{"compound": "Al4CuNi2", "space_group": "#166", "method": "r2SCAN meta-GGA", "density of states N(E) averaged over approximately EF ± 0.2 eV [states/eV per atom]": 0.333}
{"compound": "Hg2S7Zn5", "space_group": "#119", "method": "HSE06 hybrid DFT", "conduction-band effective mass [mₑ]": 0.20}
{"compound": "α-AgGaO2", "space_group": "#166", "system": "uniaxially strained by -0.8% along [0001]", "method": "DFT-LDA", "conduction-band effective mass [mₑ]": 0.37}
{"compound": "α-Li3N", "system": "+1% (0001) biaxial strain", "method": "AM05", "cell volume per atom [Å³/atom]": 11.3, "experiment": "unstrained Li3N (P6/mmm): volume = 11.36 Å³/atom (diffraction)"}
{"compound": "AgGaS2", "space_group": "#156", "method": "PET-OMat-S (machine-learned potential)", "formation energy per atom [eV/atom]": -0.37, "experiment": "AgGaS2 (I-42d): formation enthalpy = -302.8 kJ/mol (298 K, EMF)"}
{"compound": "AlCaPt2", "space_group": "#123", "method": "DFT (PBEsol)", "computed band gap [eV]": 0.00}
{"compound": "BaO4Sr", "space_group": "#12", "method": "sX-LDA", "computed band gap [eV]": 4.81}
{"compound": "Al2MgO4", "space_group": "#64", "method": "r2SCAN meta-GGA", "formation energy per atom [eV/atom]": -3.18, "experiment": "Al2MgO4 (Fd-3m): formation enthalpy = -2299.9 kJ/mol, or -3.4053 eV/atom (298 K)"}